Computed values

Measurements on Ga2O3 (C2/m) find a volume of 10.44 Å³/atom (273 K, diffraction). r²SCAN+D4 predicts that β-Ga2O3 has a mean atomic volume of 10.4 Å3/atom.
PBE+D3 predicts that chalcopyrite LiInSe2 (I-42d) has a mean atomic volume of 25.8 Å3/atom.
When unstrained SiC (51-layer polytype, R3m) is measured, the volume is 10.34 Å³/atom (diffraction). DFT-PBEsol gives 4H-SiC ((10-10)-plane biaxial strain: -0.5%) a mean atomic volume of 10.3 Å3/atom.
PET-OMAD-S (machine-learned potential) predicts that Zn3S2Te (P3m1) has a mean atomic volume of 22.0 Å3/atom.
DFT-PBEsol predicts that BaSrHfTiO6 (Pmmm) (+2% biaxial strain in the (100) plane) has a mean atomic volume of 13.5 Å3/atom.
Experimentally, unstrained Fe2O3 (R-3c) has a volume of 10.06 Å³/atom (diffraction). PET-OMat-S (machine-learned potential) gives Fe2O3 (R-3c) (-3% biaxial strain in the (0001) plane) a mean atomic volume of 10.3 Å3/atom.
DFT-PBEsol gives HgZnSe2 (P3m1) a mean atomic volume of 25.6 Å3/atom.
SevenNet-l3i5 (machine-learned potential) predicts that Co4GeTi (P-6m2) has a mean atomic volume of 11.8 Å3/atom.
In experiments on Re (P63/mmc), the volume is 14.71 Å³/atom (diffraction). DFT (LDA) predicts that fcc Re has a mean atomic volume of 14.3 Å3/atom.
SCAN predicts that Bi2AlTl (P4/mmm) has a mean atomic volume of 28.3 Å3/atom.
DFT-PBEsol predicts that InBP2 (P3m1) has a mean atomic volume of 17.7 Å3/atom.
MACE-MPA-0 (machine-learned potential) predicts that ordered Ge0.5Si0.5C (P3m1) has a mean atomic volume of 11.5 Å3/atom.
SevenNet-l3i5 (machine-learned potential) predicts that VHfCN (R3m) has a mean atomic volume of 10.5 Å3/atom.
Measurements on MnLiPO4 (Pnma) find a volume of 10.81 Å³/atom (diffraction). MACE-MPA-0 (machine-learned potential) gives MnLiPO4 (I-4) a mean atomic volume of 13.2 Å3/atom.
DFT (LDA) gives beta-InSe (P63/mmc) a mean atomic volume of 28.0 Å3/atom.
DFT-PBEsol gives ordered Mg0.5Zn0.5La3 (P4/mmm) a mean atomic volume of 30.1 Å3/atom.
PET-OMAD-S+D3(BJ) (machine-learned potential) gives ZrAgKS3 (Cmcm) a mean atomic volume of 20.7 Å3/atom.
MACE-MPA-0 (machine-learned potential) predicts that Al3Co6TaTi2 (Pmm2) ((001)-plane biaxial strain: +1.5%) has a mean atomic volume of 12.9 Å3/atom.
DFT-r2SCAN predicts that Al4P2AsSb (Pmm2) has a mean atomic volume of 23.1 Å3/atom.
Experiment gives HgS (F-43m) a volume of 25.05 Å³/atom (diffraction). r²SCAN+SOC predicts that beta-HgS (F-43m) has a mean atomic volume of 26.0 Å3/atom.
PBE+D3(BJ) predicts that AlAsS2Se2 (P-4) (ε_[110] = -2%, uniaxial) has a mean atomic volume of 26.0 Å3/atom.
GFN1-xTB (tight binding) predicts that Sn2Ge5Si5 (P3m1) (ε_[11-20] = +3%, uniaxial) has a mean atomic volume of 24.8 Å3/atom.
DFT-PBEsol gives SnPbPF (Amm2) (P = 4 GPa) a mean atomic volume of 20.6 Å3/atom.
MACE-MPA-0+D3(BJ) (machine-learned potential) predicts that WMoS4 (P-6m2) (-2.4% biaxial strain in the (0001) plane) has a mean atomic volume of 17.2 Å3/atom.
CHGNet 0.3.0+D3(BJ) (machine-learned potential) predicts that HfF2Br2 (Cmmm) has a mean atomic volume of 29.2 Å3/atom.
PBE+D3(BJ) predicts that SnSbCl (P3m1) (at 6 GPa) has a mean atomic volume of 26.0 Å3/atom.
DFT-PBE predicts that Sn2ZnMgO6 (R3) has a mean atomic volume of 11.6 Å3/atom.
DFT-PBEsol gives ScNbO4 (P21) a mean atomic volume of 10.8 Å3/atom.
DFT-PBEsol gives MoRu (P4/mmm) a mean atomic volume of 14.4 Å3/atom.
WC gives TiSiO4 (C2) ((001)-plane biaxial strain: +1%) a mean atomic volume of 20.8 Å3/atom.
DFT-PBEsol predicts that CrTiCN (Cm) has a mean atomic volume of 9.0 Å3/atom.
SevenNet-l3i5 (machine-learned potential) predicts that CoCrB2 (Pmn21) has a mean atomic volume of 8.2 Å3/atom.